Computed values

At the DFT (r2SCAN) level, Ge2Pt5Rb (space group P4/mmm) shows a volume per atom of 21.5 Å3/atom. At the DFT (r2SCAN) level, BaSr2MgSi2O8 (space group P-3m1) shows a K_0 of 110 GPa. According to r2SCAN+rVV10, a neutral S-site vacancy in Cs2Ge2S5 (space group C2/c) has a M_tot(with vacancy) − M_tot(pristine) of 0.00 μ_B. At the DFT (r2SCAN) level, barium pentatitanate (BaTi5O11) (space group P21/c) shows a K_0 of 140 GPa. At the r2SCAN+U level, the (20-1) surface of Mg3Ni3MnO8 (space group C2/m) shows a specific surface energy of 1.16 J m-2. According to hybrid DFT (HSE06), monoclinic AlGaO3 (space group C2/m) has a calculated direct gap E_g^dir of 5.62 eV. Experimentally, AlGaO3 (alloy, R-3c) has a band gap of 6.45 eV (film, XPS energy-loss onset). At the r2SCANh level, AlCu8In7S8Se8 (space group C2) shows a calculated density of 5.16 g/cm^3 and an energy above the convex hull of competing phases of 16 meV per atom. According to DFT (r2SCAN), the (110) face of Ca2LaNSn (space group P4/mmm) has an ionization energy of 2.06 eV. According to r2SCAN+rVV10, Ag4AlF7 (space group C2/m) has a K_0 of 56 GPa. At the r2SCAN+rVV10 level, Ca2LaZn (space group C2/m) (remark: the magnetic order is undecided) shows a total magnetic moment per atom of 0.12 μB per atom. According to DFT (r2SCAN), pyrochlore gadolinium ruthenate has a formation energy from the elements of -2.40 eV/atom. At the r2SCAN+rVV10, without spin-orbit coupling, averaged at 300 K, over all directions level, α-strontium cyanamide shows an average effective mass of holes of 1.50 m₀. At the DFT (r2SCAN) level, Mn3Ni12W (space group Im-3m) shows a calculated density of 9.67 g/cm^3, an energy above the convex hull of competing phases of 8 meV per atom, a cohesive energy of 4.75 eV/atom and a total density of states (TDOS) at E_F of 0.73 per eV per atom. According to DFT (r2SCAN), PdBe3Cd4Sn8P16 (space group I-4) has a formation energy from the elements of -0.17 eV/atom. According to DFT (r2SCAN), a Be interstitial in IrZn15 (space group P-6m2) has a volume occupied by a single inserted Be atom of 48.9 Å^3 and a change in total magnetic moment of the cell on adding one Be atom of 0.00 μ_B. According to DFT (r2SCAN), CaGa2Mg4 (space group Cmmm) has a formation energy from the elements of -0.25 eV/atom. At the hybrid DFT (HSE06) level, CuCdAlS3 (space group C222) shows a formation energy from the elements of -0.89 eV/atom. According to r2SCAN+rVV10, MgSb2O6 (space group P-31m) has a calculated density of 5.82 g/cm^3, an energy above the convex hull of competing phases of 76 meV per atom and a cohesive energy of 4.67 eV/atom. When MgSb2O6 (bystromite, P42/mnm) is measured, the density is 5.7 g/cm³ (natural mineral). According to r2SCAN+rVV10, the (001) face of Ca4OSn2 (space group I41/amd) has an E_vac − E_F of 3.37 eV. According to DFT (PBEsol), the (112) face of Al47MnSc16 (space group I4/mmm) has a specific surface energy of 1.64 J m-2. At the r2SCAN+rVV10 level, niobium diselenide (NbSe2) (space group C2/m) shows a calculated density of 6.31 g/cm^3, an energy above the convex hull of competing phases of 42 meV per atom, a cohesive energy of 5.03 eV/atom and a total density of states (TDOS) at E_F of 0.46 per eV per atom. As measured, NbSe2 (2H, P63/mmc) has a density of 6.3 g/cm³. At the r2SCAN+rVV10 level, VMo7S16 (space group P-6m2) shows a calculated density of 4.78 g/cm^3, an energy above the convex hull of competing phases of 9 meV per atom, a cohesive energy of 5.00 eV/atom and a total density of states (TDOS) at E_F of 0.17 per eV per atom. According to DFT (r2SCAN), S3SeY4 (space group P63/mmc) has a modulus of elasticity in shear of 48 GPa and a Young's modulus of 124 GPa. According to r2SCAN+U, Ba7CaCr8F40 (space group P1) has a K_0 of 40 GPa.